Simulation summary

At the PET-OMAD-S (machine-learned potential) level, GaScMg (001) (Pnma) (film thickness 16.6 Å) shows a surface energy σ of 1.27 J m⁻².
According to BEEF-vdW, Pt_{Ru} in ZnCoRuTa (F-43m) (substitution level 1/8) has a density of states within about 0.4 eV of the Fermi energy of 0.492 states/eV per atom.
According to HSE06, Al7Ag2Y3 (C2/m) has a density of states within about 0.4 eV of the Fermi energy of 0.291 states/eV per atom.
At the HSE06 level, the (100) surface of YAu2Al2 (I4/mmm) (6.1 Å film) (remark: doubtful: it includes the strain energy of another functional's geometry) shows a surface energy σ of 1.42 J m⁻².
At the PET-OMAD-S (machine-learned potential) level, neutral V_{Sn} (next to 2 Sn) in Sn3AuSr3 (P-1) (28-atom cell, μi = μi(pure element)) shows a defect formation energy of 1.74 eV.
According to r2SCAN+rVV10, the (11-20) surface of CsYMnBr6 (P312) (3.5 Å film) has a maximum local spin moment of 4.438 μ_B.
According to HSE06, Al3Ag4 (I4mm) has a density of states within about 0.4 eV of the Fermi energy of 0.287 states/eV per atom.
At the LDA level, Ru5V7 (010) (Cmmm) (film thickness 6.3 Å) shows a density of states within about 0.2 eV of the Fermi energy of 1.052 states/eV per atom.
At the r2SCAN level, Cd substituting for Si (site 2 of 2) in FeSi2 (Cmce) (3.12% Cd) shows a total spin magnetic moment of the cell of 2 μ_B and a maximum local spin moment of 1.438 μ_B.
At the SevenNet-0 (machine-learned potential) level, a neutral C vacancy (next to 6 Nb) in TaNb3C4 (Pm-3m) (32-atom cell, from the pure elements) shows a defect formation energy of 0.11 eV.
At the r2SCAN-L level, BiGaNi2Hf2 (010) (I-42d) (film thickness 8.5 Å) (remark: doubtful: it includes the strain energy of another functional's geometry) shows a surface energy σ of 1.71 J m⁻².
According to PBEsol, GaAuSe2 (101) (P4_2/m) (film thickness 4.4 Å) has an ionization energy of 5.42 eV.
At the r2SCAN level, La4Co2ZnCd2 (Pm) shows a calculated energy gap of 0.00 eV.
According to r2SCAN, Cu2AgSbSe4 (I-42m) has a density of states within about 0.4 eV of the Fermi energy of 0.233 states/eV per atom.
At the r2SCAN level, Y substituting for Cd in CdSe (Fm-3m) (1 in 16) shows a density of states within about 0.4 eV of the Fermi energy of 0.063 states/eV per atom.
At the optB88-vdW level, Li2O (100) (P4_2/mnm) (film thickness 10.7 Å) shows a calculated energy gap of 2.35 eV. Experiment gives bulk Li2O (Fm-3m) a band gap of 8.0 eV.
At the HISS level, the (101) surface of BaYCo4P4 (P4/mmm) (3.5 Å film) (remark: doubtful: it includes the strain energy of another functional's geometry) shows a surface energy σ of 0.82 J m⁻².
At the LAK level, the (100) surface of MgSO4 (I41/amd) (9.9 Å film) shows an E_vac − E_CBM of 2.04 eV.
At the MS0 level, Ti_{Zr} (site 1 of 3) in ordered Hf0.5Zr1.5SnN (P3m1) (substitution level 1/12) (remark: doubtful) shows a density of states within about 0.4 eV of the Fermi energy of 0.469 states/eV per atom.
According to PBEsol, PtCoFe (110) (I4mm) (film thickness 7.6 Å) has an electron work function of 5.07 eV.
At the HSE03 level, Ta4NbW11Ge4Si28 (I4mm) shows a density of states within about 0.4 eV of the Fermi energy of 0.202 states/eV per atom.
According to PET-OMat-S+D3(BJ) (machine-learned potential), SrBaPBr (R3m) has a G_Hill of 17.32 GPa, a VRH Young's modulus of 43.54 GPa, a stiffness matrix element C11 of 58.39 GPa, a stiffness matrix element C12 of 16.97 GPa, a stiffness matrix element C13 of 20.15 GPa and a stiffness matrix element C33 of 40.18 GPa.
According to PBEsol, Pb_{In} (3-fold site) in In5Ba3 (P6_3/mmc) (substitution level 1/20) has a substitution energy of -0.23 eV.
According to rev-vdW-DF2, SnIn2Rh2 (100) (P4/mbm) (film thickness 3.5 Å) has a density of states within about 0.2 eV of the Fermi energy of 0.817 states/eV per atom.
According to TM, AlZn3Sr3 (P-1) has a density of states within about 0.4 eV of the Fermi energy of 0.710 states/eV per atom.
According to LDA, TlLi2AsI6 (11-20) (R-3) (film thickness 10.8 Å) has an ionization energy of 6.38 eV.
At the LDA level, pyrite-type FeTe2 (001) (film thickness 6.2 Å) shows an electron work function of 4.80 eV.
At the SCAN level, neutral V_{Si} (site 2 of 3) in SnGe8Si3 (Pmm2) (24-atom cell, μi = μi(pure element)) shows a defect formation energy of 2.96 eV.
According to PBEsol, Al4GaInSb6 (Cm) has an E_f of -0.10 eV atom⁻¹.
According to HSE06, ordered NaLiMg0.5Zn0.5Te2 (Cm) has a shear sound speed (polycrystalline) of 1.811 km s⁻¹ and a Debye characteristic temperature from elastic data of 199.3 K.
At the HSE06 level, Pd12Hf2TiSc (I4/mmm) shows a density of states within about 0.4 eV of the Fermi energy of 0.088 states/eV per atom.
At the r2SCAN-L level, Pt2CoZr (I4/mmm) shows a net magnetization of 0.39 μB/atom.